monoclinic CoIrGeSi [#4] by PET-OMat-S (machine-learned potential) → volume 13 Å³ per atom
cubic TaRu2Ag intermetallic [#225] by GGA-PBE → lattice constant a 6.305 Å, density 13.01 g/cm³, mean distance to the nearest neighbour 2.730 Å
tetrataenite (NiFe), -1% biaxial strain in the (001) plane by GGA-PBEsol → volume 11 Å³ per atom; vs measured: unstrained NiFe (P4/mmm): volume = 11.49 Å³/atom (diffraction)
monoclinic Ti2ZrGeO8 [#3], +3% uniaxial strain along [010] by GLLB-SC (remark: doubtful) → hole mass (harmonic mean over directions) 3.759 m_e
wurtzite indium arsenide [#186] by GFN1-xTB (tight binding) → lowest optical phonon at the zone centre (negative if imaginary) 14.89 cm⁻¹
β-MoGe2 [I4/mmm], -1% biaxial strain in the (001) plane by GGA-PBEsol → density of states within about 0.2 eV of the Fermi level 0.248 states/eV per atom, mean Fermi velocity 4.106 10⁵ m/s, energy relative to the unstrained cell 4.072 meV/atom, mean in-plane stress, positive in tension -4.263 GPa
ZrHfSi2 [Pmmm] by GGA-PBEsol → density of states within about 0.2 eV of the Fermi level 0.444 states/eV per atom, mean Fermi velocity 4.439 10⁵ m/s
NaLiMn4S8 [F-43m] by MACE-MPA-0 (machine-learned potential) → shear modulus (Hill average) 14.69 GPa, Young's modulus (Hill average) 40.51 GPa, elastic constant C11 68.33 GPa, elastic constant C12 49.31 GPa, elastic constant C44 19.67 GPa
W3Co3C [Fd-3m] by GGA-PBE → volume 12 Å³ per atom
AlB3P4 [P-43m] by GGA-PBEsol → hole mass (harmonic mean over directions) 0.293 m_e
tetragonal Mn3Co3GaSn intermetallic [#99] by optB86b-vdW → volume 13 Å³ per atom
monoclinic W5S6Se4 [#8] by GFN1-xTB (tight binding) → volume 18 Å³ per atom
CeNi4Si [Cmmm], +1.5% biaxial strain in the (001) plane by SevenNet-l3i5 (machine-learned potential) → volume 14 Å³ per atom
tetragonal lead gallium niobium oxide Pb2GaNbO6 [#123] by GGA-PBEsol → hole mass (harmonic mean over directions) 0.470 m_e, shear modulus (Hill average) 92.41 GPa, Young's modulus (Hill average) 236.4 GPa, elastic constant C11 326.9 GPa, elastic constant C12 111.7 GPa
tin magnesium oxide SnMgO2, nanosheet by DFT-LDA (remark: doubtful) → ionization energy 5.5 eV
Cd5S3Se2 [Cm] by Stillinger-Weber (force field) → volume 26 Å³ per atom